compound & symmetry & theory & remark & ΔH_f [eV atom⁻¹] & experiment \\
\hline
BaPdRuGe2 & I-4m2 & OFR2 & doubtful: it includes the strain energy of another functional's geometry & -0.6 & - \\
Hf2ZrTi3Ge2Si & Amm2 & r²SCAN & - & -0.8 & - \\
MgCdZn4P4 & C2/m & vdW-DF-cx & doubtful: it includes the strain energy of another functional's geometry & -0.2 & - \\
intermetallic MnFe3In4 & #123 & MACE-MPA-0 (machine-learned potential) & - & 0.3 & - \\
MgTi4SiC2 & #187 & HSE06 & - & -0.7 & - \\
intermetallic Sc4Ru & #166 & RPA@r2SCAN & - & -0.2 & - \\
Pb2HgSnS4 (lead mercury tin sulfide) & #166 & LDA & - & -0.5 & - \\
Ga2Al2S5Se & #5 & r²SCAN & - & -0.9 & - \\
intermetallic Zr8Cu2GaPd & #89 & rMS-RPBEl & doubtful: it includes the strain energy of another functional's geometry & -0.3 & - \\
intermetallic CaPd5AlGa & #107 & SCAN & doubtful: it includes the strain energy of another functional's geometry & -0.8 & - \\
CaZrN2 (calcium zirconium nitride) & #129 & MACE-MPA-0 (machine-learned potential) & - & -1.4 & - \\
intermetallic PuAl2 & #65 & optB86b-vdW & doubtful: it includes the strain energy of another functional's geometry & -0.4 & PuAl2 (Fd-3m): formation enthalpy = -142.3 kJ/mol (solution calorimetry) \\
ScBi2S4I & #12 & r²SCAN & - & -1.0 & - \\
intermetallic HfTi2Ga4 & #71 & HSE06 & - & -0.4 & - \\
Pb2FeSeTe2 & #12 & PBEsol & - & -0.1 & - \\
AuCs5O2Se & #123 & r²SCAN & - & -1.2 & - \\